PET-MAD-S 1.6 (machine-learned potential) predicts that PbSnTe₂ (space group P4/mmm) (remark: without LO-TO splitting) has a highest zone-center phonon frequency of 68 cm⁻¹. Experimentally, Pb0.5Sn0.5Te (alloy, cubic rocksalt, Fm-3m) has a highest zone-centre phonon of 41.13 cm⁻¹ (300 K, inelastic neutron scattering).
AM05 predicts that Ni₃CoAl₆ (space group P3m1) has a density of states within about 0.2 eV of the Fermi level of 0.380 states/eV per atom.
SevenNet-l3i5 (machine-learned potential) gives SrFBr (space group P6₃/mmc) (remark: without LO-TO splitting) a highest zone-center phonon frequency of 268 cm⁻¹.
r²SCAN+rVV10 predicts that TiMo₂TaSe₈ (space group Pmm2) has a density of 6.810 g/cm³, a mean distance to the nearest neighbour of 2.542 Å, a lattice constant a of 3.376 Å, a lattice constant b of 12.91 Å, a lattice constant c of 5.890 Å and a mean distance from the Se site to its 3 nearest neighbours of 2.554 Å.
PBE+U gives zinc silicon nitride (space group P2₁/c) (-1% equibiaxial strain in (001)) a mean electron effective mass of 0.32 electron masses.
GGA-PBEsol predicts that HfSnSi₂O₈ (space group I4̄m2) (+1% equibiaxial strain in (110)) has an energy relative to the unstrained cell of 2.094 meV/atom and a mean in-plane stress, positive in tension of 3.114 GPa.
GGA-PBE predicts that Zr₃Si₃N₈ (space group Imm2) (remark: without LO-TO splitting) has a highest zone-center phonon frequency of 898 cm⁻¹.
rev-vdW-DF2 predicts that Fe₂Pt₃ (space group R3̄m) (ferromagnetic) has a density of states within about 0.4 eV of the Fermi level of 1.079 states/eV per atom, a spin polarisation near the Fermi level of -24.21 % and a largest spin moment on one atom of 2.792 μB.
GGA-PBEsol gives zinc rhodium oxide (space group Fd3̄m) a volume of 11 Å³ per atom. Experiment gives it a volume of 11.12 Å³/atom (diffraction).
GGA-PBEsol predicts that HfTaSi₂ (space group Cmmm) has a mean Fermi velocity of 5.251 10⁵ m/s.
r²SCAN predicts that Mg₂MnAlO₅ (space group Ima2) has a largest spin moment on one atom of 3.740 μB.
AM05 predicts that ordered Al₀.₂₅In₀.₂₅Ga₀.₅Sb (space group P4̄m2) (-0.5% equibiaxial strain in (100)) (remark: doubtful: the gap is so narrow that the bands may be crossed or inverted) has a theoretical band gap of 0.1 eV.
GGA-PBE gives a two-dimensional crystal of InBiPCl a mean in-plane Young's modulus of the sheet of 36.02 N/m.
PET-OMat-S (machine-learned potential) predicts that Fe₄Co₃Pd (space group Cmmm) has a shear modulus (Hill average) of 48.68 GPa, a Young's modulus (Hill average) of 133.3 GPa, a Poisson's ratio (Hill average) of 0.369, a longitudinal speed of sound in a polycrystal of 5.200 km/s, a transverse speed of sound in a polycrystal of 2.370 km/s and an elastic Debye temperature of 346.1 K.
revPBE predicts that Mn₃ZnN (space group Pm3̄m) (cell parameters taken from Ni₃ZnN) has a net magnetic moment of 0.9 μB per atom.
PBE+D3(BJ) gives ordered Hf₀.₇₅Ti₀.₂₅S₂ (space group P2/m) a volume of 21 Å³ per atom.
GGA-PBEsol predicts that Na3As-type rubidium arsenide (space group P6₃/mmc) has a theoretical band gap of 0.0 eV.
GGA-PBEsol gives TiVO4 (space group P-421m) (-3% uniaxial strain along [001]) a density of states within about 0.4 eV of the Fermi level of 0.391 states/eV per atom, a spin polarisation near the Fermi level of 73.00 %, a largest spin moment on one atom of 0.690 μB, an energy relative to the unstrained cell of 10.76 meV/atom and a uniaxial stress, positive in tension of -11.51 GPa.
DFT-LDA gives ordered ZrS₁.₂₅Se₀.₂₅Te₀.₅ (space group P3m1) (pressure: 2 GPa) a density of states within about 0.4 eV of the Fermi level of 0.507 states/eV per atom.
r²SCAN predicts that B2 MgAg has a formation energy of -0.2 eV per atom. Experimentally, it has a formation enthalpy of -36.9 kJ/mol (273 K, tin solution calorimetry).
r²SCAN+rVV10 predicts that Hf3Ti3C4 (space group P3m1) has a density of states within about 0.2 eV of the Fermi level of 0.368 states/eV per atom.
rVV10 predicts that ordered W₀.₂₅Mo₀.₇₅O₃ (space group Pm) (-1.5% uniaxial deformation along [100]) has a longest distance from Mo to its first shell of neighbours of 2.105 Å and a mean transverse strain of 0.490 %.
r²SCAN gives matlockite PbFCl a theoretical smallest direct gap of 3.922 eV. Measurements on PbFCl (P4/nmm) find a band gap of 5.2 eV (single crystal, reflection spectroscopy).
PBE+U gives KFeBO3 (space group P212121) a theoretical gap between filled and empty bands at the mesh's k-points, which can be wider than the band gap (0 if under 0.1 eV) of 3.11 eV.
GGA-PBE predicts that TaNbCo₃Ga (space group P6̄m2) (-0.8% uniaxial deformation along [0001]) has a theoretical band gap of 0.0 eV.
rev-vdW-DF2 predicts that boron nitride (space group Fmm2) (-2.4% equibiaxial strain in (010)) has an energy relative to the unstrained cell of 37.33 meV/atom and a mean in-plane stress, positive in tension of -29.17 GPa.
PBE+D3(BJ) predicts that MoNbS₄ (space group P6̄m2) (+1.2% equibiaxial strain in (0001)) has a lattice constant a of 3.265 Å, a lattice constant c of 11.94 Å, a density of 4.779 g/cm³, a mean distance to the nearest neighbour of 2.442 Å, a shortest distance from S to its first shell of neighbours of 2.425 Å and a longest distance from S to its first shell of neighbours of 2.459 Å.
GGA-PBE gives SnGeSi₁₀ (space group Cm) (-1.2% equibiaxial strain in (010)) a mean electron effective mass of 0.30 electron masses.
r²SCAN predicts that Cd₆Se₃TeS₂ (space group P2) has a hole mass (harmonic mean over directions) of 0.497 m_e.
GGA-PBEsol predicts that Al₃AgSn (space group Cm) (pressure: 10 GPa) has a density of states within about 0.2 eV of the Fermi level of 0.363 states/eV per atom.
GGA-PBEsol predicts that Ti3Co3GeSi2 (space group P-62m) has a formation energy of -0.8 eV per atom.
vdW-DF-C09 predicts that 4H-silicon carbide (relaxed from P63mc) has an energy relative to the R3m structure of 0.57 meV/atom.